Simulation summary

Task: estimate the hybrid DFT (HSE06) result for Ga3NiZrHf in R3m, rhombohedral.
Answer: volume 16 Å³/atom

Task: estimate the DFT (r2SCAN) result for Cd2CaCs2S4 in C2/m, monoclinic.
Answer: volume 29 Å³/atom

Task: estimate the PET-OMat-S (machine-learned potential) result for Ti3Zn2CuGa6 in C2/m.
Answer: volume 15 Å³/atom

Q: What does DFT-PBEsol give for Ca2NI in P63/mmc (+1% biaxial strain in the (10-10) plane)?
A: The volume is 22 Å³/atom.

Q: What does BLYP give for Pd (under uniaxial strain of +1.6% in the [111] direction)?
A: The volume is 16 Å³/atom.
As measured, unstrained Pd (Fm-3m) has a volume of 14.71 Å³/atom (diffraction).

Q: What does DFT (r2SCAN) give for Ba3SeTe2 in Immm, orthorhombic?
A: The volume is 42 Å³/atom.

Task: estimate the hybrid DFT (HSE06) result for AuCu3N in Pm-3m, cubic.
Answer: volume 12 Å³/atom

Q: What does hybrid DFT (HSE06) give for In2Ga2PSbAs2 in Pm?
A: The volume is 26 Å³/atom.

Q: What does DFT (r2SCAN) give for AlCo5 in Cmmm, orthorhombic?
A: The volume is 11 Å³/atom.

Q: What does hybrid DFT (HSE06) give for Mg4Te3O in P-43m, cubic?
A: The volume is 26 Å³/atom.

Task: estimate the DFT-PBEsol result for ordered In0.6Al0.4P0.2As0.8 in R3m, rhombohedral.
Answer: volume 25 Å³/atom

Q: What does rVV10 give for V3NbC2N2 in Pmm2?
A: The volume is 10 Å³/atom.

Task: estimate the SCAN+rVV10 result for Ga2AlBN4 in P-42m.
Answer: volume 10 Å³/atom

Q: What does DFT (r2SCAN) give for In2GaZnAu4Ba2 in C222, orthorhombic?
A: The volume is 25 Å³/atom.

Q: What does optB88-vdW give for AlPt2Ti in Fm-3m, cubic?
A: The volume is 16 Å³/atom.

Task: estimate the DFT (r2SCAN) result for MgRbSb in P4/nmm, tetragonal.
Answer: volume 34 Å³/atom